r²SCAN run on cubic PbZrO₃ finished: cell volume per atom = 14.4 Å^3/atom; vs experiment: PbZrO3 (Pbam): volume 14.25 Å³/atom (300 K, diffraction)
LAK run on AlB₅N₆ (Amm2), at a pressure of 1.5 GPa finished: me* = 0.60 m_0
GGA-PBE run on Ti₂NbCu₃ (P3m1), at a pressure of 15 GPa (remark: doubtful: the k-mesh, or the interpolation on it, may be too coarse) finished: DOS within ~0.2 eV of EF = 0.949 states/eV per atom
PW91 run on Co2RuNi (Cmmm) finished: calculated E_gap = 0.00 eV